First-principles data

| Crystal | Space group | experimental value | Theory | Remark | Result |
|---|---|---|---|---|---|
| L12 TiAl3 | Pm-3m | TiAl3 (tI8, I4/mmm): bulk modulus 105.6 GPa (polycrystal, average of single-crystal constants) | r2SCAN meta-GGA | - | highest mode slope 5.4 cm-1/GPa; highest mode Gruneisen parameter 1.72; least Gruneisen parameter of modes from 50 cm-1 1.54; bulk modulus 116 GPa |
| vanadium monosulfide (VS) | P6$_{3}$/mmc, no. 194 | - | r2SCAN meta-GGA | - | highest mode slope 5.2 cm-1/GPa; highest mode Gruneisen parameter 1.42; least Gruneisen parameter of modes from 50 cm-1 1.28; bulk modulus 96 GPa |
| C1 N2 Zr3 | Immm, no. 71 | - | r2SCAN meta-GGA | - | highest mode slope 2.8 cm-1/GPa; highest mode Gruneisen parameter 1.23; least Gruneisen parameter of modes from 50 cm-1 1.23; bulk modulus 251 GPa |
| Bi1 Lu3 O3 | C2/m, no. 12 | - | r2SCAN meta-GGA | - | highest mode slope 6.0 cm-1/GPa; highest mode Gruneisen parameter 1.20; least Gruneisen parameter of modes from 50 cm-1 0.4; bulk modulus 111 GPa |
| Ba2SrSc2O6 | I4/mmm | - | r2SCAN meta-GGA | - | highest mode slope 3.6 cm-1/GPa; highest mode Gruneisen parameter 0.61; least Gruneisen parameter of modes from 50 cm-1 0.32; bulk modulus 105 GPa |
| L12 LaPd$_{3}$ | Pm$\bar{3}$m, no. 221 | - | r2SCAN meta-GGA | - | highest mode slope 3.3 cm-1/GPa; highest mode Gruneisen parameter 2.60; least Gruneisen parameter of modes from 50 cm-1 2.2; bulk modulus 119 GPa |
| C15 HfNi$_{2}$ | Fd$\bar{3}$m, no. 227 | - | r2SCAN meta-GGA | - | highest mode slope 3.8 cm-1/GPa; highest mode Gruneisen parameter 2.07; least Gruneisen parameter of modes from 50 cm-1 1.2; bulk modulus 194 GPa |
| double perovskite La2NiRuO6 | - | - | r2SCAN+U | - | highest mode slope 6.0 cm-1/GPa; highest mode Gruneisen parameter 1.48; least Gruneisen parameter of modes from 50 cm-1 -1.25; bulk modulus 164 GPa |
| Ge1 Na1 O4 Tm1 | Pnma, no. 62 | - | r2SCAN meta-GGA | - | highest mode slope 4.8 cm-1/GPa; highest mode Gruneisen parameter 0.59; least Gruneisen parameter of modes from 50 cm-1 -0.2; bulk modulus 103 GPa |
| O1 Se1 Zr1 | P2$_{1}$3, no. 198 | - | r2SCAN meta-GGA | - | highest mode slope 6.3 cm-1/GPa; highest mode Gruneisen parameter 1.62; least Gruneisen parameter of modes from 50 cm-1 0.09; bulk modulus 133 GPa |
| In2 O5 V1 | Pna2$_{1}$, no. 33 | - | r2SCAN+U | - | highest mode slope 3.2 cm-1/GPa; highest mode Gruneisen parameter 0.72; least Gruneisen parameter of modes from 50 cm-1 -0.4; bulk modulus 182 GPa |
| Ba1 Cu2 O2 | I4$_{1}$/amd, no. 141 | - | r2SCAN meta-GGA | - | highest mode slope 3.3 cm-1/GPa; highest mode Gruneisen parameter 0.39; least Gruneisen parameter of modes from 50 cm-1 -1.8; bulk modulus 73 GPa |
| Ca3 O6 Ru1 | R$\bar{3}$, no. 148 | - | r2SCAN meta-GGA | - | highest mode slope 5.8 cm-1/GPa; highest mode Gruneisen parameter 0.94; least Gruneisen parameter of modes from 50 cm-1 -0.8; bulk modulus 115 GPa |
| vasilite (Pd$_{16}$S$_{7}$) | - | - | r2SCAN meta-GGA | - | highest mode slope 4.1 cm-1/GPa; highest mode Gruneisen parameter 1.52; least Gruneisen parameter of modes from 50 cm-1 -0.9; bulk modulus 144 GPa |
| ZrNi2 | Fd-3m | - | r2SCAN meta-GGA | - | highest mode slope 4.0 cm-1/GPa; highest mode Gruneisen parameter 2.16; least Gruneisen parameter of modes from 50 cm-1 1.7; bulk modulus 180 GPa |
| CaGe | Cmcm | - | r2SCAN meta-GGA | - | highest mode slope 6.3 cm-1/GPa; highest mode Gruneisen parameter 1.47; least Gruneisen parameter of modes from 50 cm-1 0.9; bulk modulus 51 GPa |
| Cr3 N1 Rh1 | Pm$\bar{3}$m, no. 221 | - | r2SCAN meta-GGA | In frozen waves, with the same functional and other k-points, the mode nearest to the one at 155 cm⁻¹ lies at 144, so that frequency is doubtful; In frozen waves, with the same functional and other k-points, the mode nearest to the one at 160 cm⁻¹ lies at 171, so that frequency is doubtful; In frozen waves, with the same functional and other k-points, the mode nearest to the one at 649 cm⁻¹ lies at 675, so that frequency is doubtful | highest mode slope 6.1 cm-1/GPa; highest mode Gruneisen parameter 1.54; least Gruneisen parameter of modes from 50 cm-1 0.48; bulk modulus 163 GPa |
| CaIn2P2 | P63/mmc | - | r2SCAN meta-GGA | - | highest mode slope 5.9 cm-1/GPa; highest mode Gruneisen parameter 1.17; least Gruneisen parameter of modes from 50 cm-1 0.6; bulk modulus 60 GPa |
| Al8 Fe5 | I$\bar{4}$3m, no. 217 | - | r2SCAN meta-GGA | - | highest mode slope 4.0 cm-1/GPa; highest mode Gruneisen parameter 1.24; least Gruneisen parameter of modes from 50 cm-1 1.24; bulk modulus 132 GPa |
| alpha-bismuth telluride | - | bulk modulus 37.4 GPa (at room temperature) | r2SCAN+rVV10 | - | highest mode slope 2.2 cm-1/GPa; highest mode Gruneisen parameter 0.40; least Gruneisen parameter of modes from 50 cm-1 0.2; bulk modulus 27 GPa |
| ullmannite-type NiSbSe | - | - | r2SCAN meta-GGA | - | highest mode slope 4.1 cm-1/GPa; highest mode Gruneisen parameter 1.77; least Gruneisen parameter of modes from 50 cm-1 0.5; bulk modulus 95 GPa |
| C14 MoBe$_{2}$ | P6$_{3}$/mmc, no. 194 | - | r2SCAN meta-GGA | - | highest mode slope 4.2 cm-1/GPa; highest mode Gruneisen parameter 1.24; least Gruneisen parameter of modes from 50 cm-1 0.9; bulk modulus 205 GPa |
| Ca19Ag8N7 | Fm-3m | - | r2SCAN meta-GGA | - | highest mode slope 12.9 cm-1/GPa; highest mode Gruneisen parameter 1.18; least Gruneisen parameter of modes from 50 cm-1 0.1; bulk modulus 48 GPa |
| B6 Mn5 | Cmmm, no. 65 | - | r2SCAN meta-GGA | - | highest mode slope 5.5 cm-1/GPa; highest mode Gruneisen parameter 1.47; least Gruneisen parameter of modes from 50 cm-1 1.1; bulk modulus 237 GPa |
| Sn3 Sr5 | I4/mcm, no. 140 | - | r2SCAN meta-GGA | - | highest mode slope 5.6 cm-1/GPa; highest mode Gruneisen parameter 1.00; least Gruneisen parameter of modes from 50 cm-1 -0.1; bulk modulus 28 GPa |
| N2 Sc1 Ti1 | R$\bar{3}$m, no. 166 | - | r2SCAN meta-GGA | - | highest mode slope 3.2 cm-1/GPa; highest mode Gruneisen parameter 1.28; least Gruneisen parameter of modes from 50 cm-1 1.28; bulk modulus 253 GPa |
| Ni1 O4 V1 | C2/m, no. 12 | - | r2SCAN+U | - | highest mode slope 0.6 cm-1/GPa; highest mode Gruneisen parameter 0.08; bulk modulus 117 GPa |
| Ag2 Ga1 In1 Te4 | I$\bar{4}$2m, no. 121 | - | r2SCAN+rVV10 | - | highest mode slope 6.3 cm-1/GPa; highest mode Gruneisen parameter 1.40; least Gruneisen parameter of modes from 50 cm-1 -0.9; bulk modulus 47 GPa |
| Cu2 Sn1 Te3 | Imm2, no. 44 | - | r2SCAN+rVV10 | - | highest mode slope 5.3 cm-1/GPa; highest mode Gruneisen parameter 1.53; least Gruneisen parameter of modes from 50 cm-1 -1.2; bulk modulus 55 GPa |
| Ga1 Na3 P4 Sr3 | P6$_{3}$mc, no. 186 | - | r2SCAN+rVV10 | - | highest mode slope 7.1 cm-1/GPa; highest mode Gruneisen parameter 0.97; least Gruneisen parameter of modes from 50 cm-1 0.5; bulk modulus 42 GPa |
| palladium thiophosphate (Pd$_{3}$P$_{2}$S$_{8}$) | P$\bar{3}$m1, no. 164 | bulk modulus 17 GPa (powder, synchrotron XRD in a diamond anvil cell) | r2SCAN+rVV10 | - | highest mode slope 0.4 cm-1/GPa; highest mode Gruneisen parameter 0.01; least Gruneisen parameter of modes from 50 cm-1 -0.2; bulk modulus 19 GPa |
| C$_{6}$H$_{8}$NNaO$_{5}$ | Ima2, no. 46 | - | r2SCAN+rVV10 | - | highest mode slope -6.9 cm-1/GPa; highest mode Gruneisen parameter -0.04; bulk modulus 19 GPa |